compound	space group	system	theory	remark	calculated direct band gap [eV]	experiment
AsGa3P2	P3m1, #156	-	PBE	-	1.312	-
ordered Hf0.5Zr0.5O2(110)	I4_1/a, #88	t_film = 3.6 Å	HSE06@PBE	-	5.671	-
ordered InAs0.5P0.5	P3m1, #156	-	PBEsol	doubtful: the gap is so narrow that the bands may be crossed or inverted	0.097	-
ordered GeSe0.5Te0.5(010)	Cm, #8	t_film = 6.1 Å	HSE06	-	1.336	-
AgBiP2Se6	R-3, #148	freestanding sheet, 3L	HSE06@PBE	-	2.240	bulk AgBiP2Se6 (R-3): smallest direct gap = 1.67 eV (20 K, micro-thermoreflectance)
ScN	-	(001) film, about 14 Å thick	HSE03	-	0.771	-
orthorhombic PdS2	-	freestanding sheet, layer number N = 1	rev-vdW-DF2	-	1.591	-
O4TiW(100)	Imm2, #44	t_film = 8.0 Å	r²SCAN	-	0.407	-
N5Sc4Y(001)	I4/m, #87	t_film = 9.1 Å	LDA	doubtful: the gap is so narrow that the bands may be crossed or inverted	0.063	-
CsCl-type IK	-	-	optB86b-vdW	-	3.589	IK (rocksalt, Fm-3m): band gap = 6.2 eV
Pb6S3SeTe2	C2/m	(100) surface, 6.6 Å film	r²SCAN	-	0.494	-
O2Si(100)	P2_1, #4	t_film = 13.1 Å	PBE	-	1.802	bulk O2Si (P42/mnm): optical gap = 8.75 eV (single crystal, 290 K, optical absorption threshold)
Mg3P2	P-3m1	(11-20) surface, 6.2 Å film	PBEsol	-	0.667	bulk Mg3P2 (Ia-3): band gap = 1.6 eV (approximate value)
AsNa3S4(001)	P-42_1c, #114	t_film = 14.4 Å	HSE06@PBE	-	2.799	-
CdSSeZn(11-20)	R3m, #160	t_film = 4.1 Å	PBE0@PBE	-	3.941	Cd0.5Zn0.5S0.5Se0.5 (wurtzite, P63mc): band gap = 2.45 eV (film, 300 K, optical transmission)
orthorhombic SbZn	Pbca, #61	-	LAK	-	0.787	-
Mg3STe2(11-20)	P3m1, #156	t_film = 8.7 Å	PBEsol	-	2.417	-
ordered Ga0.2Al0.8As	Cm, #8	-	r²SCAN	-	2.207	-
O2PbSn	P4mm, #99	freestanding sheet, 2L	HSE06@PBE	-	2.077	-
ordered Ga0.5Al0.5N(100)	Pmn2_1, #31	t_film = 6.3 Å	HSE06@PBE	-	3.602	-
Rh2O3(II)-type Al2O3	-	-	PBE+D3(BJ)	-	5.476	Al2O3 (sapphire, R-3c): band gap = 8.86 eV (perpendicular orientation)
rock salt MgO(110)	-	t_film = 4.5 Å	PBE0@PBE	-	3.602	bulk MgO (rock-salt, Fm-3m): band gap = 7.8 eV (approximate)
MgO2	R-3m	-	HSE06@PBE	-	4.699	MgO2 (Pa-3): optical gap = 4.41 eV (nanostructure, UV-Vis absorption)
pyrite-type OsSe2(001)	-	t_film = 5.9 Å	r²SCAN	-	0.342	-
La2LuO6Y(11-20)	P3m1, #156	t_film = 7.6 Å	PBE	-	2.766	-
ordered Ge0.5Si0.5O2	Pc, #7	-	PBEsol	-	4.284	-
As4Ga3In3Sb2(010)	Cm, #8	t_film = 19.2 Å	PBEsol0	-	1.400	-
chalcopyrite CuInS2	I-42d	-	HSE06	-	1.220	band gap = 1.5 eV (chalcopyrite, 298 K)
Au2GeK2Se4	Fddd, #70	-	LDA	-	1.249	-
ordered GeS0.5Se0.5	P2_1/m, #11	freestanding sheet, 4L	HSE06@PBE	-	1.762	bulk GeS0.5Se0.5 (alloy, Pnma): smallest direct gap = 1.38 eV (polarised absorption and photoreflectance)
B2NP	R3m	(11-20) surface, 8.7 Å film	PBE	-	0.997	-
zircon-type O4SiZr	-	-	HSE06@PBE	-	7.429	-